Calculations on Ba12MoZnSn3P11 [P1] with r²SCAN+rVV10 yield a modulus of rigidity of 21 GPa and a Young's modulus (Y) of 54 GPa.
Calculations on La2Mo3O12 (lanthanum(III) molybdate) [P-421m] with r2SCAN yield a modulus of rigidity of 22 GPa and a Young's modulus (Y) of 58 GPa.
Calculations on Li2Ni23O24 [R-3m] with r²SCAN+U yield a modulus of rigidity of 105 GPa and a Young's modulus (Y) of 269 GPa.
Calculations on SiSe2 [I-42d] with r2SCAN yield a modulus of rigidity of 17 GPa and a Young's modulus (Y) of 42 GPa.
With r2SCAN, we obtain for Li4Ta7PoO22 [R-3] a modulus of rigidity of 30 GPa and a Young's modulus (Y) of 85 GPa.
Calculations on BaScHf2N4 [R-3m] with r2SCAN yield a modulus of rigidity of 132 GPa and a Young's modulus (Y) of 318 GPa.
With r²SCAN+rVV10, we obtain for Ag2HgGeTe4 [P-42m] a modulus of rigidity of 11 GPa and a Young's modulus (Y) of 32 GPa.
Calculations on CrTaO4 (chromium tantalate) [P2/c] with r2SCAN yield a modulus of rigidity of 100 GPa and a Young's modulus (Y) of 262 GPa. When CrTaO4 (alloy, P42/mnm) is measured, the shear modulus is 107 GPa and the Young's modulus is 268 GPa.
Calculations on CaTa2O6 (calcium metatantalate) [P42/mnm] with r2SCAN yield a modulus of rigidity of 82 GPa and a Young's modulus (Y) of 215 GPa.
Calculations on K3ScBr6 [C2/c] with r²SCAN+rVV10 yield a modulus of rigidity of 7 GPa and a Young's modulus (Y) of 18 GPa.
Calculations on AgInTe2 (silver indium telluride) [P-4m2] with r²SCAN+rVV10 yield a modulus of rigidity of 13 GPa and a Young's modulus (Y) of 37 GPa.
Calculations on ScV7O19 [R-3] with r2SCAN yield a modulus of rigidity of 6 GPa and a Young's modulus (Y) of 13 GPa.
With r²SCAN+rVV10, we obtain for In2AlAs3 [Cmc21] a modulus of rigidity of 33 GPa and a Young's modulus (Y) of 84 GPa.
Calculations on CsRbAg2PdTe3 [P21/m] with r²SCAN+rVV10 yield a modulus of rigidity of 12 GPa and a Young's modulus (Y) of 32 GPa.
Calculations on CsPt8Si8 [I41/a] with r2SCAN yield a modulus of rigidity of 57 GPa and a Young's modulus (Y) of 148 GPa.
With r²SCAN+U, we obtain for K2MgNiSi2O7 [P312] a modulus of rigidity of 80 GPa and a Young's modulus (Y) of 200 GPa.
With r2SCAN, we obtain for Rb2K5Li5Ba5Zn6GeF36 [Cm] a modulus of rigidity of 29 GPa and a Young's modulus (Y) of 76 GPa.
With r2SCAN, we obtain for Mg5PtV12O36 [P-1] a modulus of rigidity of 36 GPa and a Young's modulus (Y) of 90 GPa.
Calculations on ZrInAl2 [P4/mmm] with r2SCAN yield a modulus of rigidity of 45 GPa and a Young's modulus (Y) of 117 GPa.
With r²SCAN+rVV10, we obtain for H6SiC2P2O6 [P63] a modulus of rigidity of 16 GPa and a Young's modulus (Y) of 38 GPa.
Calculations on Rb2BaHfO4 [P2/c] with r²SCAN+rVV10 yield a modulus of rigidity of 37 GPa and a Young's modulus (Y) of 95 GPa.
Calculations on LiGeSeS [P-1] with r²SCAN+D4 yield a modulus of rigidity of 12 GPa and a Young's modulus (Y) of 30 GPa.
Calculations on CsIrO3 [P63/mmc] with r2SCAN yield a modulus of rigidity of 16 GPa and a Young's modulus (Y) of 42 GPa.
Calculations on CsTh2As2P [P3m1] with r²SCAN+rVV10 yield a modulus of rigidity of 28 GPa and a Young's modulus (Y) of 71 GPa.
Calculations on Ta2WS6 [Cm] with r2SCAN yield a modulus of rigidity of 28 GPa and a Young's modulus (Y) of 69 GPa.
With r2SCAN, we obtain for Ca5Sn2Te8 [Immm] a modulus of rigidity of 21 GPa and a Young's modulus (Y) of 52 GPa.
Calculations on SrMo4Re2Se8 [P-1] with r2SCAN yield a modulus of rigidity of 38 GPa and a Young's modulus (Y) of 95 GPa.
Calculations on NaCu4Rh8O16 [P-6m2] with r2SCAN yield a modulus of rigidity of 26 GPa and a Young's modulus (Y) of 70 GPa.
With r²SCAN+rVV10, we obtain for HgAl2Se2 [P-6m2] a modulus of rigidity of 14 GPa and a Young's modulus (Y) of 36 GPa.
With r²SCAN+rVV10, we obtain for Cs2Ba2SrO4 [R-3m] a modulus of rigidity of 16 GPa and a Young's modulus (Y) of 42 GPa.
With r²SCAN+U, we obtain for CuMnCrO4 [P4122] a modulus of rigidity of 68 GPa and a Young's modulus (Y) of 182 GPa.
With r2SCAN, we obtain for Ho3Sc2Ga3O12 [Ia-3d] a modulus of rigidity of 83 GPa and a Young's modulus (Y) of 215 GPa.